- HgLuRbTe<sub>3</sub> (Cmcm): r2SCAN+rVV10 cell volume per atom 34 A^3/atom
- K4ReO4 (C2/m): DFT-r2SCAN cell volume per atom 19 A^3/atom
- CeKSe<sub>2</sub> (R-3m): r2SCAN+rVV10 cell volume per atom 31 A^3/atom
- BaPtV2O8 (P-3): DFT-r2SCAN cell volume per atom 14 A^3/atom
- Zn<sub>2</sub>MgSr<sub>3</sub> (P4/mmm): DFT-r2SCAN cell volume per atom 32 A^3/atom
- MgSe<sub>2</sub> (P6<sub>3</sub>/mmc): r2SCAN+rVV10 cell volume per atom 24 A^3/atom
- Ir<sub>3</sub>Co (Cmmm): DFT-r2SCAN cell volume per atom 14 A^3/atom
- C<sub>20</sub>H<sub>10</sub>Br<sub>2</sub>O<sub>5</sub> (Cc): r2SCAN+rVV10 cell volume per atom 11 A^3/atom
- Cs2Ni3Te4 (Fmmm): r2SCAN+rVV10 cell volume per atom 31 A^3/atom
- V2Rh3Pt3 (Pm): DFT-r2SCAN cell volume per atom 14 A^3/atom
- BaSiAs<sub>2</sub> (I-42d): r2SCAN+rVV10 cell volume per atom 27 A^3/atom
- Zr2TiNi4Sb4 (I-42m): DFT-r2SCAN cell volume per atom 20 A^3/atom
- TlVO2(TeO3) (Pna21): DFT-r2SCAN cell volume per atom 16 A^3/atom
- C<sub>15</sub>H<sub>16</sub>FeO<sub>2</sub> (P2<sub>1</sub>): r2SCAN+rVV10 cell volume per atom 9 A^3/atom
- MoCrNi14 (P4/mmm): DFT-r2SCAN cell volume per atom 11 A^3/atom
- Fe<sub>14</sub>La<sub>2</sub>C (P4<sub>2</sub>/mnm): DFT-r2SCAN cell volume per atom 14 A^3/atom
- SnSr<sub>2</sub>Se<sub>5</sub> (P2<sub>1</sub>2<sub>1</sub>2): r2SCAN+rVV10 cell volume per atom 27 A^3/atom [experiment: volume = 26.99 Å³/atom (293 K, diffraction)]
- TlCdVO4 (P21/m): r2SCAN+rVV10 cell volume per atom 17 A^3/atom
- Li3DySe3 (R-3): DFT-r2SCAN cell volume per atom 22 A^3/atom
- Sn<sub>3</sub>Rh<sub>2</sub>La<sub>2</sub> (C2/m): DFT-r2SCAN cell volume per atom 24 A^3/atom
- CaAl2S4 (Pnma): DFT-r2SCAN cell volume per atom 22 A^3/atom
- AcAgSe<sub>2</sub>O<sub>8</sub> (P-1): DFT-r2SCAN cell volume per atom 15 A^3/atom
- FeAc<sub>3</sub>O<sub>6</sub> (Cmc2<sub>1</sub>): r2SCAN+U cell volume per atom 17 A^3/atom
- U2As (P21/m): DFT-r2SCAN cell volume per atom 22 A^3/atom